Formula	Symmetry	Theory	Cell volume per atom [Å³/atom]	experiment
SiC3	R3m	MEAM (force field)	7.2	-
C15 LaPt2	Fd-3m	PET-OMat-S (machine-learned potential)	20.2	volume 19.58 Å³/atom (diffraction)
dihafnium sulfide	P6₃/mmc, no. 194	DFT (PBEsol)	18.9	-
ordered Hf₀.₂₅Ti₀.₇₅NCl	Cmm2, no. 35	PBE+D3(BJ)	17.2	-
ordered Sn₀.₅Si₀.₅Ge₂N₄	Pm, no. 6	DFT (LDA)	12.2	-
ordered SrZr₀.₅Ti₀.₅O₃	Fm3̄m, no. 225	DFT (PBE)	13.3	-
AgIr₃	Pm3̄m, no. 221	DFT (PBEsol)	14.6	-
Hg2PBr	R3m	DFT (LDA)	28.1	-
ordered In₀.₅Ga₀.₅Se	P6₃mc, no. 186	PET-MAD-S 1.6+D3(BJ) (machine-learned potential)	26.9	-
WMoSe4	P-6m2	PBE+D3(BJ)	19.8	-
ordered Zn₀.₅Cd₀.₅Te	I4̄2d, no. 122	MACE-MPA-0 (machine-learned potential)	33.1	-
potassium hexafluorotitanate(IV)	P3̄m1, no. 164	DFT (r2SCAN)	14.4	volume 14.63 Å³/atom (diffraction)
ferroelectric LiNbO3	R3c	PET-MAD-S 1.6 (machine-learned potential)	10.5	volume 10.61 Å³/atom (293 K, diffraction)
ilmenite-type magnesium metastannate	-	MACE-MPA-0 (machine-learned potential)	11.7	-
GeSi₅	C2/m, no. 12	DFT (LDA)	20.1	-
CoIr	P4/mmm	DFT (LDA)	11.9	-
KBiS2	P4/mmm	DFT (PBE)	26.7	KBiS2 (R-3m): volume 27.18 Å³/atom (293 K, diffraction)
chalcopyrite AISe	-	PBEsol+D3(BJ)-ATM	26.5	volume 27.27 Å³/atom (diffraction)
ordered SnS₁.₅Se₀.₅	R3̄m, no. 166	DFT (r2SCAN)	24.6	-
rubidium aluminate	Fd3̄m, no. 227	SevenNet-0+D3(BJ) (machine-learned potential)	16.4	volume 15.47 Å³/atom (diffraction)
La₂RuFeSi₂	P4̄m2, no. 115	MACE-MPA-0 (machine-learned potential)	20.9	-
Ga₃B₂As₄Sb	R3m, no. 160	MACE-MPA-0+D3(BJ) (machine-learned potential)	19.7	-
Cd₄ZnHgSSe₅	P1, no. 1	DFT (PBE)	28.1	-
In₂AlAs₂Sb	P3m1, no. 156	PET-OMAD-S (machine-learned potential)	28.3	-